DFT results

As measured, bulk GeO2 (hexagonal, quartz type, P3121) has a band gap of 6.6 eV. At the PBE+D3(BJ) level, the (0001) surface of α-quartz GeO<sub>2</sub> (space group P3<sub>1</sub>21) (film thickness 9.5 Å) shows a computed E<sub>g</sub> (direct) of 3.855 eV. According to optB88-vdW, the V<sub>C</sub><sup>×</sup> defect (site 1 of 2) in hexagonal graphite (C) (36-atom supercell, elemental reference states) (remark: doubtful: it includes the strain energy of another functional's geometry) has an E<sub>f</sub> of 7.77 eV. Experiment gives Ba2N (R-3m) a volume of 35.03 Å³/atom (293 K, diffraction). According to PBEsol, rhombohedral Ba<sub>2</sub>N (barium nitride) (space group R-3m) has an atomic volume of 33.6 Å3/atom. According to PBEsol, the (10-10) surface of hexagonal-diamond Ge (space group P6<sub>3</sub>/mmc) (H-terminated 10.4 Å slab) has a z<sub>max</sub> − z<sub>min</sub> of the non-H nuclei in the slab of 7.974 angstrom and a shortest distance between non-H atoms of 2.439 angstrom. At the PBEsol level, the (11-20) surface of NiAs-type PtPb (film thickness 8.6 Å) shows a density of states N(E) averaged over approximately E<sub>F</sub> ± 0.4 eV of 0.488 states/eV per atom. At the PBE level, the (110) surface of tetragonal Ag<sub>4</sub>WO<sub>4</sub> (silver tungsten oxide) (space group I4/mmm) (film thickness 9.9 Å) shows an E<sub>vac</sub> − E<sub>CBM</sub> of 3.79 eV. At the LDA level, the (100) surface of lautite (CuAsS) (space group Pnma) (22.5 Å film) (remark: doubtful: it includes the strain energy of another functional's geometry) shows a surface energy of 0.67 J/m². At the r2SCAN level, the (110) surface of zincblende InBi (film thickness 19.4 Å) shows a work function Φ of 4.26 eV. As measured, CdO (Fm-3m) has a Debye temperature of 255 K (NaCl structure, diffraction, neutral-atom scattering factors, X-ray Debye-Waller factors). According to PET-MAD-S 1.6 (machine-learned potential), CdO (space group Fm-3m) has a longitudinal acoustic velocity (polycrystalline average) of 5.190 km/s, a transverse elastic wave velocity in the polycrystal of 2.585 km/s and a Debye temperature derived from elastic moduli of 367.2 K. At the r2SCAN level, an atomically thin sheet of Hf<sub>2</sub>ZrS<sub>6</sub> (hafnium zirconium sulfide) shows an ionization energy of 6.76 eV. In experiments on PbS (Fm-3m), the ionisation energy is 5 eV (photoemission threshold). According to r2SCAN, the (110) surface of galena (PbS) (space group Fm-3m) (film thickness 10.6 Å) has an ionization energy of 4.47 eV. At the PBEsol level, the (001) surface of BeHg2Zn (space group P21) (12.6 Å film) shows a work function Φ of 4.46 eV. At the vdW-DF-cx level, monoclinic intermetallic Fe<sub>2</sub>CoPt<sub>2</sub>Ni<sub>3</sub> (space group C2/m) shows a density of states N(E) averaged over approximately E<sub>F</sub> ± 0.4 eV of 0.913 states/eV per atom, a spin polarization around the Fermi energy of -55.27 % and a maximum atom-resolved spin moment of 2.956 μB. According to PBEsol+D3(BJ), C substituting for N (site 6 of 8) in Sn2GeSi3N8 (space group Pm) (6.25% C) has a total spin magnetic moment of the cell of 1 μB and a maximum atom-resolved spin moment of 0.379 μB. According to r2SCAN+rVV10, the (11-20) surface of MgZn3O4 (space group P3m1) (6.6 Å film) has an ionization energy of 6.01 eV. At the PBE level, the Br<sub>Se</sub> defect in a sheet of WSe<sub>2</sub> (tungsten selenide) (1/24 substitution) (remark: doubtful: the k-mesh, or the interpolation on it, may be too coarse) shows a work function Φ of 3.60 eV. According to LDA, the (11-20) surface of rhombohedral ordered InP<sub>0.5</sub>As<sub>0.5</sub> (space group R-3m) (film thickness 5.9 Å) has a density of states N(E) averaged over approximately E<sub>F</sub> ± 0.2 eV of 0.806 states/eV per atom. At the HSE06 level, the (11-20) surface of rhombohedral NaBiS<sub>2</sub> (sodium bismuth sulfide) (space group R-3m) (film thickness 16.1 Å) shows an E<sub>vac</sub> − E<sub>CBM</sub> of 3.05 eV. At the r2SCAN level, cubic Ba<sub>2</sub>ZrSnO<sub>6</sub> (barium zirconium tin oxide) (space group Fm-3m) shows an average electron effective mass of 0.45 mₑ. At the PBE level, the V<sub>Sn</sub><sup>×</sup> defect in rhombohedral ordered Sn<sub>0.125</sub>Ge<sub>0.125</sub>Si<sub>0.75</sub> (space group R3m) (32-atom supercell) (remark: doubtful: the moment doesn't fit the electron count, so bands are partly filled on this k-mesh) shows a total spin magnetic moment of the cell of 0.518 μB and a maximum atom-resolved spin moment of 0.046 μB. In experiments on bulk In2O3 (Ia-3), the band gap is 2.61 eV (indirect). According to r2SCAN+D3(BJ), the (100) surface of monoclinic In<sub>2</sub>O<sub>3</sub> (indium oxide) (space group C2/m) (film thickness 11.6 Å) has a computed band gap E<sub>g</sub> of 1.24 eV. According to PBE, the (11-20) surface of rhombohedral ZrRuN<sub>2</sub> (zirconium ruthenium nitride) (space group R-3m) (film thickness 8.3 Å) has a surface energy of 2.75 J/m². At the PET-MAD-S 1.6 (machine-learned potential) level, orthorhombic ZrTi<sub>2</sub>N<sub>3</sub> (zirconium titanium nitride) (space group Immm) (remark: without LO-TO splitting) shows a highest-frequency Γ mode without LO–TO splitting of 553 cm^-1. At the r2SCAN+rVV10 level, the (001) surface of orthorhombic intermetallic W<sub>2</sub>Ag (space group Fmmm) (film thickness 13.9 Å) shows a work function Φ of 5.93 eV. At the HSE06 level, the Br<sub>Te</sub> defect in a sheet of Sb<sub>2</sub>Se<sub>2</sub>Te (1/7 substitution) shows a computed occupied-unoccupied gap of 0.000 eV. At the PBE level, the V<sub>N</sub><sup>×</sup> defect (next to 4 Al and 2 Sc) in tetragonal Sc<sub>2</sub>AlN<sub>3</sub> (scandium aluminum nitride) (space group I4/mmm) (30-atom supercell) shows an average outward breathing displacement of the defect's nearest neighbours of 0.106 angstrom and a maximum host-atom displacement Δr<sub>max</sub> of 0.267 angstrom. According to PBEsol, the (11-20) surface of rhombohedral ordered AlP<sub>0.75</sub>Sb<sub>0.25</sub> (space group R3m) (film thickness 8.0 Å) has an ionization energy of 5.21 eV. According to RPBE, the (0001) surface of Ni3S2 (space group R32) (4.8 Å film) has a density of states N(E) averaged over approximately E<sub>F</sub> ± 0.2 eV of 1.285 states/eV per atom. According to HSE06@PBE, orthorhombic Li<sub>9</sub>BiSb<sub>2</sub> (lithium bismuth antimonide) (space group Immm) has a computed band gap E<sub>g</sub> of 1.04 eV. At the BLYP level, the (101) surface of CuO (space group P42/mmc) (7.6 Å film) (remark: doubtful: it includes the strain energy of another functional's geometry) shows a surface energy of 0.35 J/m². According to PET-OMat-S (machine-learned potential), the (100) surface of orthorhombic HfNiSi<sub>2</sub> (hafnium nickel silicide) (space group Pmn2<sub>1</sub>) (film thickness 5.8 Å) has a surface energy of 1.33 J/m². According to r2SCAN, triclinic Ba<sub>4</sub>SnPb<sub>3</sub>S<sub>8</sub> (barium tin lead sulfide) (space group P1) has an atomic volume of 30.8 Å3/atom.